Simulation summary

formula  symmetry  experimental value  theory  remark  calculated energy band gap [eV]
DySnO₃Cl  No. 12  -  r2SCAN+rVV10  4f levels left out  4.01
ordered Mg₀.₅Zn₀.₅Ag  No. 225  -  r2SCAN+rVV10  -  0.00
Th₄GeAs₃  No. 221  -  r2SCAN+rVV10  -  0.00
BaGa2GeS6  P1  BaGa2GeS6 (R3): band gap 3.37 eV  r2SCAN meta-GGA  -  3.18
KSrNb₂O₆F  No. 71  -  DD-r2SCANH with spin-orbit coupling  -  4.71
Sb3Te2  R-3m  -  vdW-DF3-opt2  -  0.00
Ag₂CuSbSe₄  No. 82  -  r2SCAN meta-GGA  -  0.00
NaFe₂Mo₃O₁₂  No. 2  -  r2SCAN+U  -  0.72